With PET-OMat-S (machine-learned potential), we obtain for ZrGeO4 in Pmn21 a cell volume per atom of 11.4 Å^3/atom. When ZrGeO4 (I41/a) is measured, the volume is 10.41 Å³/atom (diffraction).

Calculations on V₄GaC₂P in No. 187 with DFT-PBEsol yield a bulk modulus K of 210 GPa.

Calculations on Al3N2P in Imm2 (+1.6% biaxial strain in the (001) plane) with DFT-PBEsol (remark: without LO-TO splitting) yield a highest phonon wavenumber at q = 0 (without LO–TO splitting) of 646 cm^-1.

Calculations on Fe₂Ga in No. 140 with SevenNet-l3i5 (machine-learned potential) (remark: without LO-TO splitting) yield a highest phonon wavenumber at q = 0 (without LO–TO splitting) of 374 cm^-1.

Calculations on ordered Ba₀.₅Sr₀.₅F₂ in No. 129 ((2+2) SL) with HSE06+BSE yield a lowest direct exciton binding energy of 1.356 eV, an energy of the lowest optically active exciton of 7.465 eV and a refractive index n at 589 nm with electron-hole interaction of 1.581.

With DFT-r2SCAN, we obtain for InAl3Sb4 in I-42m (+2% biaxial strain in the (100) plane) an E_strain of 5.987 meV atom⁻¹ and a direction-averaged in-plane stress σ_ip (positive for tension) of 1.525 GPa.

Calculations on ordered Hf₀.₅Zr₀.₅NbSi in No. 107 with MS0 yield a density of electronic states g(E) within roughly 0.2 eV on either side of the Fermi level of 0.476 states/eV per atom.

With DFT (LDA), we obtain for La₂AsSe in No. 123 an elastic-constant Debye temperature T_D of 289.2 K.

Calculations on ErNbAl₄ in No. 216 with DFT-PBEsol yield a calculated electronic band gap of 0.00 eV.

Calculations on Hf₂Ta₂C₃ in No. 139 with SevenNet-0 (machine-learned potential) yield a G_VRH of 93.70 GPa, a VRH Young's modulus of 249.7 GPa, a C11 of 482.0 GPa, a C12 of 133.6 GPa, a C13 of 148.8 GPa and a C33 of 409.1 GPa.

With MACE-MPA-0 (machine-learned potential), we obtain for indium oxide (In₂O₃) in No. 62 a formation energy of -1.53 eV per atom. Measurements on In2O3 (cubic, Ia-3) find a formation enthalpy of -925.79 kJ/mol, or -1.919 eV/atom (298.15 K).

Calculations on stannite-type Cu₂HgSnS₄ (uniaxial [110] strain of +1%) with vdW-DF yield an E_strain of 0.428 meV atom⁻¹ and a tension-positive uniaxial stress of 0.570 GPa.

Calculations on K₂MnH₅ in No. 123 with HISS (remark: not the ground state) yield a largest on-site spin moment of 1.815 μB.

With GAM, we obtain for Ag₄NiAu in No. 123 a formation energy of 0.09 eV per atom.

With DFT-PBEsol, we obtain for In₅GaAs₂Sb₄ in No. 8 an elastic-constant Debye temperature T_D of 213.3 K.

Calculations on ordered Cs₀.₂₅Rb₀.₇₅PbBr₃ in No. 6 with MACE-MPA-0 (machine-learned potential) yield a G_VRH of 4.51 GPa, a VRH Young's modulus of 11.93 GPa, a largest normal-mode wavenumber at the simulation cell's Brillouin-zone center of 159.0 cm^-1, an excess enthalpy over a mechanical mixture of Pnma CsPbBr₃ and Pnma RbPbBr₃ of 0.671 meV atom⁻¹, a Poisson's ratio (Hill) of 0.323 and a longitudinal sound velocity v_l (polycrystalline) of 1.930 km/s.